* rock-salt ZrC in Fm-3m: PBEsol, at 300 K with vibrations, on the crystal relaxed again in that volume 12.8 Å³ per atom [measured: volume 12.98 Å³/atom (298 K, diffraction)]
* α-aluminium oxide hydroxide: LAK volume 7.5 Å³ per atom [measured: volume 7.38 Å³/atom (diffraction)]